Calculated properties

## ordered Sn0.5Ge0.5 (P63mc), (10-10) surface, 7.4 Å thick hydrogen-passivated film
r2SCAN results
ionisation energy: 4.62 eV

## ZrAs2 (Pnma), neutral As monovacancy (V_As) (8-fold site), 24-atom cell, Zr-rich growth conditions
vdW-DF-cx results
remark: doubtful: it includes the strain energy of another functional's geometry
formation energy E_f: -0.03 eV

## Co2B (I4/mcm)
PBE results
a: 4.960 angstrom
lattice parameter c: 4.268 angstrom
ρ_calc: 8.142 g/cm3
mean distance to the closest neighbouring atom: 2.131 angstrom
shortest interatomic contact: 2.131 angstrom
lab value: a = 5.02, c = 4.22 Å (tetragonal CuAl2-type), density = 8100 kg/m³

## SnZnO3 (C2/m)
HSE06@PBE results
computed minimum vertical band gap: 3.266 eV
lab value: SnZnO3 (R-3): optical gap = 3.7 eV (at an unstated temperature, by optical absorption)

## Ti4CN (I-4m2), (100) surface, 8.3-Å-thick slab
LDA results
average DOS within approximately ±0.2 eV of the Fermi level: 0.579 states/eV per atom

## ordered HfSe1.5S1.5 (Pm), nanosheet, thickness of 3 layers
PBE+D3(BJ) results
energy of cleavage: 0.44 J/m2

## ZnHg2CdTe4 (I-4), neutral Zn-on-Hg antisite (Zn_Hg) (site 2 of 2), 32-atom simulation cell, with respect to the elemental phases
PET-MAD-S 1.6 (machine-learned potential) results
formation energy E_f: -0.63 eV

## ordered In0.75Ga0.25P (Cm), neutral In-on-Ga antisite (In_Ga), supercell size: 32 atoms
r2SCAN results
remark: doubtful
computed widest gap in the density of states around E_F: 1.110 eV
lab value: In0.75Ga0.25P (P63mc): band gap = 1.6 eV (nanostructure, 10 K, photoluminescence assigned to band-to-band emission)

## ordered AlAs0.75P0.25 (P-43m)
PBE results
remark: doubtful: it includes the strain energy of another functional's geometry
formation energy per atom: -0.52 eV atom⁻¹

## Al4N2SbP (Pm), neutral P-on-Sb antisite (P_Sb), supercell size: 32 atoms
PBE results
average DOS within approximately ±0.4 eV of the Fermi level: 0.114 states/eV per atom

## NiFe2Ru (P4/mmm), (110) surface, 4.2-Å-thick slab
PBE results
average DOS within approximately ±0.2 eV of the Fermi level: 1.436 states/eV per atom
spin polarisation in the vicinity of the Fermi level: 5.59 %
maximum spin magnetic moment on a single atom: 2.971 μ_B

## LiAlPI (R3m), Mg substituting for Li, 1 in 7
LDA results
a: 4.224 angstrom
lattice parameter c: 19.59 angstrom
mean dopant–neighbour distance over the 3 closest atoms: 2.484 angstrom
atomic volume change ΔΩ/Ω_0: 2.842 %

## Li2GaAlO4 (C2/m), (010) surface, 7.1 Å film
revPBE+D3(BJ) results
electron affinity (EA): 3.14 eV

## Ga6P5As (P3m1), neutral As-on-P antisite (As_P) (site 2 of 5), supercell size: 36 atoms
r2SCAN results
computed widest gap in the density of states around E_F: 1.669 eV
computed energy gap between occupied and unoccupied states: 1.669 eV

## BiMg2Sb3O12 (Cmm2)
SevenNet-l3i5 (machine-learned potential) results
aggregate shear-wave velocity V_S: 3.538 km s⁻¹
elastic-constant Debye temperature T_D: 511.1 K

## trigonal Te (P3121)
r²SCAN+rVV10 results
V/N: 34.5 Å³ per atom
lab value: volume = 34.00 Å³/atom (diffraction)

## wurtzite InN (P63mc), (10-10) surface, 6.1-Å-thick slab
LDA results
electron affinity (EA): 4.65 eV
lab value: InN (P63mc): electron affinity = 5.8 eV (approximate)

## ilmenite-type NbNaO3 (R-3), (10-11) surface, 8.9-Å-thick slab
r2SCAN results
remark: doubtful: it includes the strain energy of another functional's geometry
specific surface energy: 0.73 J/m2

## NiAs-type TiAs (P63/mmc), (11-20) surface, 9.0 Å film
PBE results
remark: doubtful: it includes the strain energy of another functional's geometry
specific surface energy: 1.39 J/m2

## Cs2SiCl2F4 (I4/mmm)
SevenNet-l3i5 (machine-learned potential) results
remark: doubtful: it relaxed to a cell whose proportions differ from the given one's by over 8%
aggregate shear-wave velocity V_S: 1.297 km s⁻¹
elastic-constant Debye temperature T_D: 147.5 K

## orthorhombic MgSiN2, (010) surface, 6.5-Å-thick slab
PBE results
electron affinity (EA): 2.78 eV

## C40 NbSi2 (P6222)
r2SCAN results
a: 4.794 angstrom
lattice parameter c: 6.574 angstrom
ρ_calc: 5.677 g/cm3
mean distance to the closest neighbouring atom: 2.574 angstrom
shortest interatomic contact: 2.556 angstrom
lab value: a = 4.819, c = 6.592 Å (hexagonal), density = 5.6 g/cm³ (hexagonal)

## CrCo, (110) film, about 9 Å thick ({100} on the underlying cubic axes), with W for the outermost Cr
PBEsol results
average DOS within approximately ±0.2 eV of the Fermi level: 1.174 states/eV per atom

## ordered Sn0.25Ge0.75 (Pmn21)
LDA results
a: 4.126 angstrom
unit cell dimension b: 8.266 angstrom
lattice parameter c: 5.836 angstrom

## GaAl2 (C2/c), (001) surface, 11.5 Å film
LDA results
remark: doubtful
average DOS within approximately ±0.2 eV of the Fermi level: 0.549 states/eV per atom

## O2-CoLiO2 (P63mc), (11-20) surface, 5.6-Å-thick slab
PBE+U results
remark: doubtful: it includes the strain energy of another functional's geometry
specific surface energy: 2.34 J/m2

## V (Im-3m)
SCAN results
average DOS within approximately ±0.4 eV of the Fermi level: 1.594 states/eV per atom

## Ti (Fm-3m), (110) surface, 4.3-Å-thick slab
SevenNet-l3i5 (machine-learned potential) results
specific surface energy: 1.32 J/m2
lab value: Ti (phase not stated): mean surface energy = 1.7 J/m² (high temperature, printed temperature unit doubtful)

## CuLiCl2 (P3m1)
PBE results
static dielectric constant: 6.2

## ordered Mg0.5Zn0.5Te (P-4m2)
PBE results
V/N: 32.0 Å³ per atom

## ZrHfSr2O6 (C2/m)
r2SCAN results
remark: doubtful: it includes the strain energy of another functional's geometry
SrZrO3–SrHfO3 mixing energy (Imma endmembers as reference): 0.385 meV/atom

## ordered Hf0.5Zr0.5N (P-6m2), vanadium at the Zr position, 1 out of 9
LDA results
remark: doubtful: it includes the strain energy of another functional's geometry
substitution energy: 2.26 eV